DFT results

ZrW2 (Fd-3m), -3.6% biaxial strain in the (001) plane, other dimensions held; DFT-LDA; density of states within about 0.2 eV of the Fermi level 0.461 states/eV per atom
3R-TaS2 (R3m); DFT-LDA; volume 18.0 Å³ per atom [experiment: TaS2 (Fmm2): volume 35.06 Å³/atom (diffraction)]
indium sulfide (InS), nanosheet; GGA-PBE; ionization potential 5.75 eV
orthorhombic lanthanum nickel carbide (LaNiC2) (Amm2); WC; volume 13.6 Å³ per atom
trigonal HgZn3S3Se (P3m1); MACE-MPA-0 (machine-learned potential); lowest optical phonon at the zone centre (negative if imaginary) 33.24 cm⁻¹
orthorhombic copper indium tin antimonide (Cu3In5Sn3Sb) (Amm2); PET-OMat-S (machine-learned potential); volume 24.7 Å³ per atom
MgZn3O4 (P3m1); GGA-PBEsol; volume 11.9 Å³ per atom
TaMoS4 (P-6m2), +2% biaxial strain in the (0001) plane; PBE+D3(BJ); volume 18.7 Å³ per atom
monoclinic Ti6CN5 (C2/m), +1.5% biaxial strain parallel to (001); GGA-PBE; lattice constant a 9.675 Å; lattice constant b 4.320 Å; lattice constant c 5.992 Å; density 5.170 g/cm³; mean distance to the nearest neighbour 2.121 Å; shortest distance from N to its first shell of neighbours 2.121 Å
monoclinic In4S3Se3 (P2/m), ε_biax = +3% in the (001) plane, all other strains zero; HSE06+D3(BJ)-ATM; calculated smallest direct gap 1.041 eV
orthorhombic Co-Au-Ag compound CoAu2Ag (Pmm2); MACE-MPA-0 (machine-learned potential) (remark: without LO-TO splitting); highest zone-center phonon frequency 168 cm⁻¹
indium selenide (InSe), nanosheet; GGA-PBEsol; lattice constant a 4.003 Å; lattice constant b 11.04 Å; mean distance to the nearest neighbour 2.644 Å; height between the outermost atoms 3.376 Å; shortest distance from In to its first shell of neighbours 2.644 Å; longest distance from In to its first shell of neighbours 2.755 Å